First-principles data

Within r²SCAN-L, Rh-site Au in niobium rhodium arsenide NbRhAs2 (space group Pnma) (1 in 8) (remark: doubtful: it includes the strain energy of another functional's geometry) is found to have a substitution energy of 1.27 eV. Within BLYP, Hf substituting for Zr in YZr2Zn9 (space group C2/m) (1 in 6) (remark: doubtful: it includes the strain energy of another functional's geometry) is found to have a substitution energy of 0.25 eV. Within r²SCAN, the intermetallic V4W(10-11) surface (space group R-3m) (10.6 Å film) is found to have a γ_surf of 2.99 J m-2. Within HSE, Ga-site Au (site 1 of 2) in monoclinic Ga2S3 (1 in 24) is found to have a lattice constant a of 11.42 Å, a unit cell dimension b of 6.502 Å, a cell length c of 7.058 Å, a ⟨dNN⟩ (dopant site, 4-fold coordination) of 2.487 Å and a ΔV_atom/V_atom of 0.553 %. Within GGA-PBEsol, Ge substituting for Si in Co2ZnSi (space group Fm-3m) (1 in 8) is found to have a lattice constant a of 5.570 Å, a ⟨dNN⟩ (dopant site, 8-fold coordination) of 2.436 Å and a ΔV_atom/V_atom of 0.767 %. A nanosheet of SnI2O6F2 (space group P2_1) (1 layer) was studied in TM, where its VBM depth below vacuum equals 7.31 eV. the LaInPo2(010) surface (space group Amm2) (8.9 Å film) was studied in GGA-PBEsol, where its electron affinity equals 3.70 eV. Y3PSb2 (space group I4/mmm) was studied in r²SCAN+SOC (remark: doubtful: it includes the strain energy of another functional's geometry), where its heat of formation equals -1.51 eV/atom. Within GGA-PBEsol, the (10-10) face of calcium manganese gallium germanide Ca3MnGa3Ge2 (space group P-62m) (18.1 Å film) is found to have a net spin moment of 0.37 μB per atom. Mg-site Au in intermetallic Ba2MgAg7 (space group P-4m2) (1 in 4) was studied in GGA-PBEsol, where its substitution energy equals 0.01 eV. In the lab, CuSiO3 (dehydrated dioptase, R-3) shows a band gap of 3.52 eV (powder, 300 K, UV-VIS reflectance). Within mBEEF, CuSiO3 (space group Pmma) (remark: not the ground state; doubtful) is found to have a theoretical widest band gap in the vicinity of the Fermi level of 1.632 eV. Te substituting for S (site 1 of 4) in Li2CoGeS4 (space group Pc) (1 in 16) was studied in r²SCAN+rVV10, where its net spin magnetic moment per cell equals 12 Bohr magnetons and its maximum local spin moment equals 2.459 Bohr magnetons. Ga-site Pb (next to 6 Ga, 1 Pd and 7 Ru) in intermetallic Ru5PdGa6 (space group C2/m) (1 in 12) was studied in r²SCAN, where its lattice constant a equals 7.443 Å, its unit cell dimension b equals 12.85 Å, its cell length c equals 4.291 Å, its ⟨dNN⟩ (dopant site, 14-fold coordination) equals 2.855 Å and its ΔV_atom/V_atom equals 2.940 %. Within GGA-PBEsol, Cd substituting for Tc in VTc (space group Pm-3m) (1 in 16) is found to have a substitution energy of 2.23 eV. Within SCAN+rVV10, the molybdenum ruthenium telluride Mo2RuTe4 (space group P-1) (remark: doubtful: it includes the strain energy of another functional's geometry) is found to have a heat of formation of -0.32 eV/atom. Within r²SCAN+D4, a nanosheet of AgC4N3 (space group Ima2) (1 layer) is found to have a VBM depth below vacuum of 5.99 eV.